rhombohedral As₂Te₂Se [R3̄m] | r2SCAN, of the electrons alone | birefringence: 2.163 | refractive index: 5.740
triclinic NaSi₂BO₆ [P1] | r2SCAN | volume: 12.3 Å³ per atom
tetragonal IrSn₂ [I4/mmm] | r2SCAN | volume: 21.7 Å³ per atom; vs experiment: IrSn2 (Fm-3m): volume 21.22 Å³/atom (diffraction)
rhombohedral Bi₂ZnTiO₆ (bismuth zinc titanate) [R3] | r2SCAN | density: 8.15 g/cm³ | energy above competing phases: 31 meV/atom | cohesive energy: 4.74 eV/atom
tetragonal ordered Ga₀.₅Al₀.₅Sb [I4̄2d] | a calculation of effective masses (r2SCAN on HSE06's structure, without spin-orbit coupling) | hole mass in the lightest direction: 0.33 mₑ | hole mass in the heaviest direction: 0.33 mₑ | holes' distance to the next band at their edge: 0.01 eV | electrons' least distance to the next band, among the states near their edge: 0.00 eV | holes' least distance to the next band, among the states near their edge: 0.00 eV | mean mass of the heavier carrier in r2SCAN: 0.33 mₑ
tetragonal NaScCr₂O₈ [I4̄m2] | r2SCAN | volume: 12.1 Å³ per atom
orthorhombic K₂TeSe₂ [Immm] | r2SCAN+rVV10 | lowest optical vibration at Γ: 20 cm⁻¹ | highest vibration at Γ, with the longitudinal shift: 191 cm⁻¹ | mean frequency of the polar vibrations: 21 cm⁻¹
alpha-stannous selenide [Pnma] | r2SCAN with independent particles and G0W0's gap | electronic permittivity by independent particles: 17.64 | spread of the onset of absorption between polarisations: 0.38 eV | limiting solar efficiency of a film 500 nm thick: 24.1 % | absorption coefficient at 1064 nm: 1.24 per μm; vs experiment: electronic permittivity 18 (single crystal, along b, 295 K, far-infrared reflectance)
tetragonal SrTl₅PbH [P4/nmm] | r2SCAN+rVV10 | density: 10.01 g/cm³ | energy above competing phases: 39 meV/atom | cohesive energy: 2.59 eV/atom | states at Fermi level: 0.36 per eV per atom
trigonal InAlTeO₆ [P312] | HSE06 | calculated least direct gap: 3.99 eV
cubic Cs₂MgSnCl₆ [Fm3̄m] | HSE06 | calculated least direct gap: 4.23 eV
Ba2ThMn2As4 [R-3m] | r2SCAN | density-of-states mass of the electrons: 2.04 mₑ | electron mass in the lightest direction: 0.46 mₑ | electron mass in the heaviest direction: 3.19 mₑ | electrons' distance to the next band at their edge: 0.87 eV | density-of-states mass of the holes: 1.47 mₑ | hole mass in the lightest direction: 0.47 mₑ
cubic Mo₃Re [Fm3̄m] | r2SCAN with the coupling to phonons | Sommerfeld coefficient γ in r2SCAN: 16.08 mJ/(mol K²)
tetragonal NaGaS₂ [I4̄2d] | r2SCAN | density: 2.86 g/cm³ | cohesive energy: 3.59 eV/atom
6R-plumbous iodide [R3̄m] | r2SCAN+rVV10 | hole mass in the heaviest direction: 1.299 mₑ | holes' distance to the next band at their edge: 0.82 eV | mean hole mass within the layers: 1.30 mₑ
SmVO4 [P21/c] | r2SCAN | volume: 12.9 Å³ per atom; vs experiment: SmVO4 (I41/amd): volume 13.89 Å³/atom (diffraction)
CaCuSi [P63/mmc] | r2SCAN+rVV10 | magnetic moment: 0.07 μB per atom
orthorhombic Sr₂RuRh₄B₄ [Fmmm] | linear response in r2SCAN | electron-phonon coupling λ in r2SCAN: 0.86
orthorhombic LiScSe₂ [Pmmn] | r2SCAN, of the electrons alone | refractive index: 2.699 | birefringence: 0.311
RhPd4InSe [P4/mmm] | PBEsol | magnetic moment: 0.00 μB per atom
tetragonal LiAgBr₂ [I4̄2d] | r2SCAN+rVV10 | mean mass of the heavier carrier: 2.67 mₑ | ratio of the heavier carrier's mean mass to the lighter one's: 7.32
tetragonal Cu₅Zn₄Ga [P4/mmm] | r2SCAN, for the best-conducting or the mean polarisation | energy of the lowest plasmon for the best-conducting or the mean polarisation: 13.80 eV
cubic RbAs₄O₆Br [F4̄3m] | r2SCAN+rVV10 | volume: 20.2 Å³ per atom
orthorhombic Li₂TiO₃ (lithium metatitanate) [Pmmn] | r2SCAN | formation energy: -2.85 eV per atom; vs experiment: Li2TiO3 (C2/c): formation enthalpy -2.886 eV/atom (298.15 K, National Bureau of Standards selected value)
hexagonal CsAs₄O₆Cl [P6/mmm] | G0W0 from r2SCAN, before the exciton | calculated band gap by G0W0, before the exciton: 5.87 eV
orthorhombic PaVB₂ [Pnma] | r2SCAN, from the Fermi surface | mean plasma frequency: 1.79 eV
cubic MgNiAs [F4̄3m] | r2SCAN | density: 5.57 g/cm³ | energy above competing phases: 73 meV/atom | cohesive energy: 3.53 eV/atom | states at Fermi level: 0.53 per eV per atom
CaAl2As2 [P63/mmc] | GW (G0W0 from r2SCAN) | calculated band gap: 1.17 eV
tetragonal MgC₂ (magnesium dicarbide) [P4₂/mnm] | rev-vdW-DF2 | calculated band gap: 2.55 eV
cubic K₂LiScH₆ [Fm3̄m] | the Bethe-Salpeter equation (on r2SCAN's bands) | binding energy of the lowest singlet exciton by the Bethe-Salpeter equation: 1.702 eV | height of the first bright exciton above the lowest singlet: 139 meV | separation of the lowest singlet from the first that isn't dark: 139 meV | total oscillator strength of the first bright exciton: 3.71 per nm³ | best-polarised oscillator strength of the first bright exciton: 3.7 per nm³ | height of the lowest singlet exciton above the lowest triplet: 263.0 meV
trigonal Mg₂Ga₂Se₄S [P3̄m1] | HSE06 | calculated band gap: 1.53 eV
orthorhombic BaSc₂Te₄ [Pnma] | r2SCAN+rVV10 | calculated band gap: 0.66 eV